DFT results

compound, space group, system, experimental value, method, remark, result
Sc2GaIn3N6, Cm, -3% (100) biaxial strain, -, DFT (PBEsol), -, longest distance from In to its first shell of neighbours 2.623 Å; strain normal to the (100) plane 3.519 %
ordered Na0.5Li0.5NbO3, R3, +2.4% (0001) biaxial strain, -, mBJ, "doubtful: the k-points may have missed a band edge, or a crossing of bands", mean electron effective mass 1.43 m_e
ordered Zn0.5Cd0.5O, P4/mmm, +2.4% (100) biaxial strain, -, rev-vdW-DF2+U, -, volume 11.9 Å³/atom
ZrGa2-type TiAl2, -, cell parameters taken from MoAl2, -, LAK, -, density of states within about 0.2 eV of the Fermi level 0.464 states/eV per atom
ordered YIn0.5Ga0.5O3, P-6m2, "+1% (10-10) biaxial strain, out-of-plane dimension fixed", -, DFT (PBEsol), -, mean distance to the nearest neighbour 2.071 Å; shortest distance from In to its first shell of neighbours 2.083 Å; longest distance from In to its first shell of neighbours 2.145 Å
lead titanium oxide (PbTiO3), Amm2, -2% (100) biaxial strain, "unstrained PbTiO3 (P4mm): volume 12.62 Å³/atom (298 K, diffraction)", DFT (PBE), -, volume 12.7 Å³/atom
Ti2AlN3, P-3m1, -, -, DFT (PBE), -, volume 9.3 Å³/atom
In2SeS, Pmn21, -1.6% biaxial strain in the (001) plane, -, r2SCAN meta-GGA, -, "hole mass (harmonic mean over directions) 0.464 m_e; energy relative to the unstrained cell 2.504 meV/atom; mean in-plane stress, positive in tension -0.919 GPa"
AuCuSn2, P-3m1, -, -, DFT (PBEsol), -, density of states within about 0.2 eV of the Fermi level 0.321 states/eV per atom; mean Fermi velocity 11.36 10⁵ m/s
rutile MoO2, P42/mnm, -, "formation enthalpy -130 kcal/mol (tetragonal, TiO2 type, 298 K)", DFT (PBEsol), -, formation energy -1.84 eV/atom
aluminum trichloride (AlCl3), C2/m, +2.4% (001) biaxial strain, unstrained AlCl3 (C2/m): refractive index 1.56 (at 589 nm), r2SCAN+D3(BJ)-ATM, -, lowest optical phonon at the zone centre (negative if imaginary) 112.2 cm⁻¹; mean electronic relative permittivity 2.895; long-wavelength refractive index (mean over directions) 1.702
EuPbTe2, R-3m, -, -, r2SCAN meta-GGA, -, largest spin moment on one atom 6.581 μB